Calculated properties

| compound | space group | system | functional | Poisson's ratio (Hill average) | longitudinal speed of sound in a polycrystal [km/s] | transverse speed of sound in a polycrystal [km/s] | elastic Debye temperature [K] | experiment |
|---|---|---|---|---|---|---|---|---|
| carobbiite (potassium fluoride) | - | - | PBEsol | 0.273 | 4.755 | 2.658 | 332.9 | Poisson's ratio = 0.275 (rock salt, 295 K, Hill average of single-crystal constants, ultrasonic pulse), longitudinal speed of sound = 4.63 km/s (NaCl structure, polycrystal, derived from elastic constants and density, VRH average), transverse speed of sound = 2.549 km/s (rock salt, 300 K, Hill average of single-crystal constants, ultrasonic pulse), Debye temperature = 336 K (calorimetric, low-temperature limit) |
| frankdicksonite (barium difluoride) | - | - | PBEsol | 0.318 | 4.385 | 2.266 | 282.1 | Poisson's ratio = 0.307 (298 K, Hill average of single-crystal elastic constants), longitudinal speed of sound = 4.342 km/s (fluorite, 298 K, Hill average, pulse superposition), transverse speed of sound = 2.28 km/s (fluorite, polycrystal), Debye temperature = 294 K (CaF2 type, 298 K, diffraction, X-ray Debye-Waller factors) |
| rock-salt barium monoxide | - | at 1.5 GPa | LDA | 0.305 | 4.834 | 2.560 | 313.9 | BaO (Fm-3m) at ambient pressure: Poisson's ratio = 0.297 (isotropic average of measured elastic constants); BaO (rock salt, Fm-3m) at ambient pressure: longitudinal speed of sound = 4.528 km/s (296 K, adiabatic, Hill average of single-crystal constants, ultrasonic pulse), transverse speed of sound = 2.43 km/s (298 K, adiabatic, Hill average of single-crystal constants, ultrasonic pulse), Debye temperature = 291.6 K (298 K, from elastic constants, Hill average of single-crystal constants) |
| FeSi-type RuSi | P213 | - | PBEsol | 0.292 | 6.758 | 3.660 | 518.5 | - |
| zinc-blende Si0.5Ge0.5 | - | +0.5% biaxial strain in the (001) plane | PBEsol | 0.209 | 6.290 | 3.816 | 452.5 | - |
| zinc-blende InP | F-43m | -1.5% uniaxial strain along [001] | PBEsol | 0.296 | 4.814 | 2.591 | 293.6 | unstrained InP (F-43m): Poisson's ratio = 0.36, longitudinal speed of sound = 4.99 km/s; unstrained InP (zincblende, F-43m): transverse speed of sound = 3.103 km/s (300 K, one of two shear modes), Debye temperature = 321 K (300 K) |
| CsCl-type caesium bromide | Pm-3m, #221 | - | LDA | 0.258 | 2.750 | 1.570 | 157.8 | Poisson's ratio = 0.262 (CsCl type, single crystal, 298 K, Hill average of single-crystal constants, ultrasonic pulse), longitudinal speed of sound = 2.464 km/s (CsCl structure, polycrystal, derived from elastic constants and density, VRH average), transverse speed of sound = 1.408 km/s (CsCl type, single crystal, 298 K, Hill average of single-crystal constants, ultrasonic pulse), Debye temperature = 148 K |
| zinc-blende cadmium(II) sulfide | - | - | LDA | 0.376 | 4.295 | 1.912 | 222.4 | CdS (P63mc): longitudinal speed of sound = 4.5 km/s (single crystal, 300 K, piezoelectrically active mode), transverse speed of sound = 1.76 km/s; CdS (hexagonal, P63mc): Poisson's ratio = 0.38 (293 K, polycrystal average from single-crystal data), Debye temperature = 215 K |